{"formula": "MgHgSeTe", "sg": "Pmm2", "xc": "PBEsol+D3", "volume per atom [Å³/atom]": 30.3}
{"formula": "Sn2SiGeO8", "sg": "P1", "case": "(010) biaxial strain, ε_∥ = +1.6%, ε_⊥ = 0", "xc": "PBE0", "calculated E_g (direct) [eV]": 4.998}
{"formula": "ordered Hg0.5Zn0.5Te", "sg": "P-4m2", "case": "uniaxial [001] strain of -4.5%, laterally clamped", "xc": "HSE06@PBE", "calculated band gap [eV]": 0.97}
{"formula": "TiNbCo6", "sg": "P4/mmm", "xc": "SevenNet-0 (machine-learned potential)", "lowest optical-branch frequency at the BZ center (negative for an imaginary mode) [cm^-1]": 121.1}
{"formula": "AlN", "sg": "Fm-3m", "xc": "GW (G₀W₀@PBE)", "calculated E_g (direct) [eV]": 7.158, "experiment": "AlN (F-43m): smallest direct gap = 5.93 eV (film, spectroscopic ellipsometry)"}
{"formula": "ZnSiN2", "sg": "P-6m2", "xc": "revTPSS", "density of electronic states g(E) within roughly 0.2 eV on either side of the Fermi level [states/eV per atom]": 0.264, "Fermi-surface average of v_F [10⁵ m/s]": 5.132}
{"formula": "Na6ZnSn2", "sg": "C2/m", "xc": "optB88-vdW", "density of electronic states g(E) within roughly 0.2 eV on either side of the Fermi level [states/eV per atom]": 0.106}
{"formula": "CaSn2ZnO4", "sg": "I4mm", "case": "(001) biaxial strain, ε = -2%", "xc": "PBE+D3(BJ)", "remark": "doubtful", "strain-induced change in total energy [meV per atom]": 5.977}
{"formula": "TaWS2Se2", "case": "freestanding sheet", "xc": "PW91", "density of electronic states g(E) within roughly 0.2 eV on either side of the Fermi level [states/eV per atom]": 0.462}
{"formula": "dolomite-type CaB2SnO6", "xc": "PBEsol", "volume per atom [Å³/atom]": 11.0, "experiment": "volume = 10.96 Å³/atom (diffraction)"}
{"formula": "WMoS2Se2", "sg": "Pm", "case": "+1.5% biaxial strain in the (001) plane", "xc": "MACE-MPA-0+D3(BJ) (machine-learned potential)", "volume per atom [Å³/atom]": 19.3}
{"formula": "Fe3PtPd4Ni4", "sg": "Pmm2", "case": "+2.25% shear deformation between [100] and [010]", "xc": "PBE", "density of electronic states g(E) within roughly 0.4 eV on either side of the Fermi level [states/eV per atom]": 0.950, "degree of spin polarisation around E_F [%]": -58.24, "largest single-site spin moment (m_max) [μB]": 3.202, "strain-induced change in total energy [meV per atom]": 2.144, "τ_shear [GPa]": 2.344}